Calculated properties

crystal & symmetry & method & volume [Å³/atom] & experiment \\
\hline
Bi$_{3}$KO$_{6}$ & R3, No. 146 & r2SCANh & 16.8 & - \\
Rb2MgH4 & Pnma & r2SCAN+rVV10 & 19.9 & - \\
Hf2GeP & P63/mmc & DFT-PBEsol & 18.5 & - \\
ZnSb$_{2}$ & I4$_{1}$22, No. 98 & r2SCAN+rVV10 & 27.3 & - \\
CsBr$_{3}$F & P4/mmm, No. 123 & optB86b-vdW & 34.5 & - \\
HfS$_{3}$C$_{2}$N$_{2}$ & C2/m, No. 12 & r2SCAN+rVV10 & 21.3 & - \\
Ba$_{2}$SnB$_{2}$O$_{6}$ & C2/m, No. 12 & DFT-r2SCAN & 14.7 & - \\
Bi$_{3}$Ba$_{4}$ & I$\bar{4}$3d, No. 220 & r2SCAN+rVV10 & 42.5 & volume = 41.94 Å³/atom (diffraction) \\
YBiNb2O8 & C2 & r2SCAN+rVV10 & 12.6 & - \\
BiBa$_{2}$ & I4/mmm, No. 139 & DFT-r2SCAN & 45.5 & - \\
Li$_{2}$KSb & Pmmn, No. 59 & r2SCAN+rVV10 & 27.0 & - \\
BaTl2Bi2S2 & R-3m & r2SCAN+rVV10 & 32.8 & - \\
MgS$_{2}$ & Pnnm, No. 58 & r2SCAN+rVV10 & 19.2 & - \\
WO$_{2}$Cl$_{2}$ & Pmc2$_{1}$, No. 26 & r2SCAN+rVV10 & 23.5 & - \\
sphalerite-type CdSe & - & r2SCAN+rVV10 & 28.4 & CdSe (P63mc): volume = 28.05 Å³/atom (diffraction) \\
ZrY$_{2}$N$_{3}$ & Immm, No. 71 & DFT-r2SCAN & 13.6 & - \\
Pt$_{2}$Ir$_{2}$B & P3m1, No. 156 & DFT-r2SCAN & 13.2 & - \\
SnHgCa & P6$_{3}$mc, No. 186 & r2SCAN+rVV10 & 25.8 & - \\
Cs3AuO & P63/mmc & DFT-r2SCAN & 37.8 & volume = 37.49 Å³/atom (diffraction) \\
SnKAs & Pmn2$_{1}$, No. 31 & DFT-r2SCAN & 32.2 & SnKAs (P63mc): volume = 31.13 Å³/atom (diffraction) \\
Na5Bi2H & Amm2 & DFT-r2SCAN & 27.6 & - \\
LiCu2Si & Fm-3m & DFT-PBE & 11.9 & volume = 12.04 Å³/atom (diffraction) \\
Hg$_{3}$Zn$_{2}$C$_{4}$N$_{4}$Cl$_{2}$ & Cm, No. 8 & DFT-r2SCAN & 26.5 & - \\
ZnBe$_{2}$Ir & Fm$\bar{3}$m, No. 225 & DFT-r2SCAN & 10.8 & - \\
SnI$_{2}$ & Pnma, No. 62 & r2SCAN+rVV10 & 41.5 & - \\
Tm$_{2}$LiPS$_{2}$ & R3m, No. 160 & DFT-r2SCAN & 21.6 & - \\
Cu$_{2}$Ca$_{3}$NaO$_{6}$ & Cm, No. 8 & DFT-PBEsol & 12.1 & - \\
MoWSe$_{4}$ & Pmm2, No. 25 & r2SCAN+D4 & 22.9 & - \\
PON & Pmmn, No. 59 & DFT-r2SCAN & 10.9 & - \\
GeP2 & Pmc21 & DFT-r2SCAN & 23.5 & - \\
AuKO$_{2}$ & Pmmm, No. 47 & r2SCAN+rVV10 & 15.4 & volume = 15.75 Å³/atom (diffraction) \\
ScSr$_{2}$AsO$_{6}$ & R$\bar{3}$, No. 148 & DFT-PBEsol & 11.8 & - \\